compound & space group & case & measured & theory & remark & result \\
\hline
TaNbC2 & P31m & neutral Ta interstitial, 36-atom cell, from the pure elements & - & HSE06 hybrid DFT & doubtful: it includes the strain energy of another functional's geometry & defect formation energy 0.7 eV \\
BaMnP(100) & P4/nmm & 3.8 Å thin film & - & r2SCAN meta-GGA & doubtful: it includes the strain energy of another functional's geometry & surface energy per unit area 0.9 J/m^2 \\
TaMoSe$_3$Te & Cm & nanosheet, 2-layer-thick film & - & rVV10 & - & energy of cleavage 0.5 J/m^2 \\
TiMo$_2$Si$_2$C$_5$ & P3m1 & Ga replacing Si (Ga$_{\mathrm{Si}}$) (site 1 of 2), 1/8 substitution & - & DFT (PBEsol) & doubtful: the cell isn't fully relaxed & substitution energy 1.4 eV \\
Hf5Co2Pt & Fmmm & Pd substituting for Pt, 1 in 4 & - & r2SCAN+SOC & - & density of states N(E) averaged over approximately E$_F$ ± 0.4 eV 0.971 states/eV per atom \\
Zr4PdAu & P4/mmm & neutral Au-on-Zr antisite (14-fold site), 24-atom cell & - & r2SCAN meta-GGA & - & density of states N(E) averaged over approximately E$_F$ ± 0.4 eV 0.757 states/eV per atom \\
anticotunnite Li$_2$S(010) & - & 5.6 Å thin film & - & HISS & - & electron affinity (EA) 1.8 eV \\
Nb4N5 & I4/m & - & a = 6.853, c = 4.27 Å (powder) & r2SCAN meta-GGA & - & lattice constant a 6.878 angstrom; lattice constant c 4.282 angstrom \\
SrCu$_2$SnSb$_2$ & P-3m1 & neutral Sb vacancy (V$_{\mathrm{Sb}}$), 24-atom simulation cell, with respect to the elemental phases & - & BEEF-vdW & doubtful: it includes the strain energy of another functional's geometry & defect formation energy 2.0 eV \\
CaMg2MnSe4 & Fmmm & - & - & r2SCAN meta-GGA & - & lattice constant a 7.961 angstrom; unit cell dimension b 7.962 angstrom; lattice constant c 11.05 angstrom \\
IrCo$_2$NiGa$_4$(11-20) & R-3m & 6.2 Å thin film & - & r2SCAN meta-GGA & - & density of states N(E) averaged over approximately E$_F$ ± 0.2 eV 0.451 states/eV per atom; spin polarisation in the vicinity of the Fermi level -17.36 %; largest on-site spin moment 1.371 Bohr magnetons \\
ordered Cd$_{0.25}$Zn$_{0.75}$S(11-20) & R3m & 5.8 Å thin film & - & HISS & doubtful: it includes the strain energy of another functional's geometry & surface energy per unit area 0.5 J/m^2 \\